Calculated properties

When the Mn-Au-Al compound Mn₂Au₃Al [P4mm] is calculated with PET-OMat-S (machine-learned potential), the volume per atom is 16 A^3/atom.
We ran r²SCAN+rVV10 on HAlS₂ [Pmn2₁] and found that its calculated minimum vertical band gap is 2.159 eV.
We ran HSE on ZnMoCl₆ (zinc molybdenum chloride) [R-3] and found that its largest atomic spin magnetic moment is 1.705 μ_B.
We ran vdW-DF on the Pd-Al compound Pd₃Al [I4/mmm] and found that its N(E) within ~0.2 eV of EF is 0.411 states/eV per atom and its average band velocity magnitude at EF is 6.123 10⁵ m/s.
When C16H10HgN4O2 [P-1] is calculated with DFT-LDA, the orientationally averaged effective hole mass (harmonic average) is 1.777 m₀.
We ran r²SCAN on SnPtS₄ (tin platinum sulfide) [Imma] and found that its orientationally averaged effective hole mass (harmonic average) is 0.685 m₀.
We ran B3LYP on RbTe (rubidium telluride) [Pbam] and found that its calculated band gap Eg is 2.0 eV.
We ran TASK on LiLu₂RuO₆ (lithium lutetium ruthenium oxide) [C2/m] and found that its magnetic moment per atom is 0.3 μB/atom.
When RuO2 [C2/m] (-0.5% biaxial strain in the (001) plane) is calculated with r²SCAN, the calculated band gap Eg is 0.0 eV. In the lab, unstrained RuO2 (phase not stated) shows a band gap of 0 eV (metallic, no gap).
We ran GGA-PBEsol on WRh2Al [P4/mmm] (-2% biaxial strain in the (100) plane) and found that its volume per atom is 13 A^3/atom.
When CdTiP₂O₈ [C2/m] is calculated with MACE-MPA-0 (machine-learned potential), the K0 is 59 GPa.
We ran GGA-PBEsol on Pb₂MgSn₂Te₅ (lead magnesium tin telluride) [R-3m] (remark: doubtful: the gap is so narrow that the bands may be inverted) and found that its orientationally averaged effective hole mass (harmonic average) is 0.096 m₀.
When KNp₂Te₆ (potassium neptunium telluride) [Immm] (+3% biaxial strain parallel to (001)) is calculated with WC (remark: doubtful: the k-mesh, or the interpolation on it, may be too coarse), the largest atomic spin magnetic moment is 3.391 μ_B.
We ran r²SCAN+rVV10+SOC on C₇H₃F₂N [P2₁/m] and found that its volume per atom is 11 A^3/atom. In experiments on it, the volume is 11.80 Å³/atom (172 K, diffraction).
We ran HSE on W5Mn [Cmmm] and found that its magnetic moment per atom is 0.4 μB/atom.
When the Mg-Zn-Sn-Al compound MgZnSnAl₂ [I4mm] is calculated with HSE, the calculated band gap Eg is 0.0 eV.
When the Ti-Zn-In compound TiZnIn [P6₃/mmc] is calculated with HSE12s, the lowest optical phonon frequency at Γ (imaginary shown as negative) is 48.85 cm-1.
When C₆H₃Cl₂NO₂ [P2₁/m] (at a pressure of 6 GPa) is calculated with PET-OMat-S+D3(BJ) (machine-learned potential), the lowest optical phonon frequency at Γ (imaginary shown as negative) is 47.59 cm-1.
When ZrO₂ (zirconium oxide) [P4₂/nmc] (+1.5% shear deformation between [100] and [001]) is calculated with r²SCAN (remark: doubtful), the orientationally averaged effective hole mass (harmonic average) is 1.529 m₀.
When HfSnTe₄ (hafnium tin telluride) [P-3m1] is calculated with MGGAC (remark: doubtful: the gap is so narrow that the bands may be crossed or inverted), the calculated minimum vertical band gap is 0.601 eV.
We ran PET-OMAD-S (machine-learned potential) on the Ti-Mo compound Ti₃Mo₅ [P4/mmm] and found that its volume per atom is 15 A^3/atom.
When Te₃Se₄ [C2/m] is calculated with rev-vdW-DF2, the volume per atom is 30 A^3/atom.
When Pt₂Co₂GeSi₃ [Pm] (+1.8% shear deformation between [001] and [010]) is calculated with r²SCAN+rVV10, the N(E) within ~0.2 eV of EF is 0.201 states/eV per atom.
When scheelite SrWO₄ [I4₁/a] (+3% uniaxial deformation along [110], cell otherwise fixed) is calculated with HSE, the calculated minimum vertical band gap is 6.056 eV, the E(ε) − E(0) is 4.316 meV/atom and the stress along the uniaxial loading direction (positive for tension) is 3.102 GPa.
When LiNCO [R-3] is calculated with GGA-PBEsol, the electron effective mass m* is 2.65 m₀.
We ran EAM (force field) on the Ti-Cu-Al compound TiCu₂Al [Pm-3m] and found that its highest zone-center phonon frequency of the computed cell is 291.0 cm-1 and its energy relative to the Fm-3m ordering is -15.83 meV/atom.
When the Pd-In compound Pd₃In₇ [Im-3m] is calculated with MS2 (remark: doubtful: it includes the strain energy of another functional's geometry), the formation enthalpy is -0.4 eV atom⁻¹. When it is measured, the formation enthalpy is -430 kJ/mol (300 K, high-temperature direct drop calorimetry).
When Ba₂CaMnO₆ (barium calcium manganese oxide) [Fm-3m] is calculated with r²SCAN, the magnetic moment per atom is 0.1 μB/atom.
We ran PET-OMAD-S (machine-learned potential) on Hf5NbAl2C4 [P3m1] and found that its elastic stiffness constant C44 is 115.0 GPa, its polycrystalline Poisson's ratio ν (Hill average) is 0.212, its vL (polycrystal) is 5.380 km s⁻¹, its speed of sound (shear waves, polycrystal) is 3.251 km s⁻¹ and its Debye temperature from elastic constants is 437.0 K.
We ran TASK on Cd₂SiGeP₃Bi [P1] and found that its calculated band gap Eg is 1.2 eV.
When MgScAlTe₄ (magnesium scandium aluminum telluride) [I-4] (uniaxial [110] strain of -1%) is calculated with SevenNet-0 (machine-learned potential), the volume per atom is 35 A^3/atom.
We ran GGA-PBEsol on Zn₂HgSe₂Te [Cm] and found that its volume per atom is 26 A^3/atom.